Simulation summary

intermetallic FeCoPt₂ (Pmmm) by EAM (force field) -> V/N 12.8 A^3/atom
NbReSi (niobium rhenium silicide) (P31m), neutral Re-on-Si antisite (6-fold site), 27-atom cell by LAK -> DOS near EF (about ±0.4 eV) 0.522 states/eV per atom
TiP₂S₆ (Fdd2), neutral Ti-site vacancy, 36-atom cell, from the pure elements by DFT (r2SCAN) -> formation enthalpy 7.41 eV
intermetallic InBi(100) slab (P4/nmm), 7.3 Å film by PET-OMAD-S (machine-learned potential) -> surface energy 0.42 J m⁻²
ordered W₀.₅Mo₀.₅(001) slab (P2₁/m), 10.4 Å film by DFT (LDA) (remark: doubtful: it includes the strain energy of another functional's geometry) -> surface energy 3.39 J m⁻²
ZrCuSiAs (P4/nmm), neutral Cu-on-Si antisite, 32-atom cell by DFT-PBE -> DOS near EF (about ±0.4 eV) 0.242 states/eV per atom
CaAl₂Ge₂ (calcium aluminum germanide) (P3̄m1), (112̄0)-oriented surface, 6.3 Å film by DFT-PBE -> DOS near EF (about ±0.2 eV) 0.275 states/eV per atom
Hg2ZnTe3 (C2), neutral Hg-on-Zn antisite, under -2% of biaxial strain in the (100) plane (on the ordered crystal's own axes), 24-atom cell, from the pure elements by DFT-PBE (remark: doubtful: it includes the strain energy of another functional's geometry) -> formation enthalpy 0.69 eV
ordered In₀.₇₅Ga₀.₂₅P (Amm2), substitutional Sn impurity at the Ga site, 1 in 4 by SevenNet-l3i5 (machine-learned potential) -> substitution energy 0.70 eV
LuYAl₂O₆ (lutetium yttrium aluminum oxide) (Imm2), neutral Lu-on-Al antisite, 40-atom cell, from the pure elements by r²SCAN+rVV10 (remark: doubtful: it includes the strain energy of another functional's geometry) -> formation enthalpy 0.72 eV
LaRu₂Si₂ (lanthanum ruthenium silicide) (I4/mmm), neutral Si-site vacancy, 25-atom cell by DFT-PBEsol -> average outward breathing displacement of the defect's nearest neighbours -0.059 Å, displacement d_max of the most displaced host atom 0.084 Å
TiTaGe₂Si₂ (F222) by MACE-MPA-0 (machine-learned potential) (remark: without LO-TO splitting) -> maximum zone-center phonon frequency (no LO-TO splitting) 327 cm-1
SnGe₂C₃(010) slab (Imm2), 20.0 Å film, hydrogen-capped by DFT-PBE -> calculated minimum direct band gap 1.577 eV
WMo₂Si₆ (tungsten molybdenum silicide) (C222), (001)-oriented surface, 19.7 Å film by HSE06+D3(BJ) -> calculated band gap 0.00 eV
Mg₂LaTaO₆ (magnesium lanthanum tantalum oxide) (R3̄) by DFT-PBEsol -> εs 36.8
Hf₃S₂Se₂Te₂, neutral Te-site vacancy in a sheet, 27-atom cell by DFT (r2SCAN) (remark: doubtful) -> E_vac − EF 4.64 eV
WMoC (tungsten molybdenum carbide) (P3m1) by WC -> DOS near EF (about ±0.2 eV) 0.456 states/eV per atom, average vF 6.662 10⁵ m/s
ZrPtSi (zirconium platinum silicide) (Pnma), (010)-oriented surface, 7.8 Å film by AM05 -> E_vac − EF 4.12 eV
A15 Ta by PET-OMat-S (machine-learned potential) -> V/N 18.6 A^3/atom [experiment: Ta (P-421m): volume 18.41 Å³/atom (diffraction)]
CdGeBr₆ (R3), free-standing 2D crystal, 1 layer by HSE06@PBE -> calculated band gap 2.61 eV
wurtzite GaAs(112̄0) slab, 12.2 Å film by DFT-PBE -> surface energy 0.49 J m⁻² [experiment: GaAs (zinc-blende, F-43m): surface energy 0.86 J/m² ((110) face)]
Sb4PTe5, sheet, middle pair by DFT-PBE -> a 8.375 Å, thickness between the outermost atoms 7.612 Å, d_min(P–P) 6.186 Å
ordered Cd₀.₅Hg₀.₅S(112̄0) slab (P3m1), 4.1 Å film by rev-vdW-DF2 -> electron affinity χ 4.30 eV
Sn₂SiGeO₈ (P1) by DFT-PBE (remark: doubtful) -> directionally averaged hole effective mass (harmonic mean) 4.925 mₑ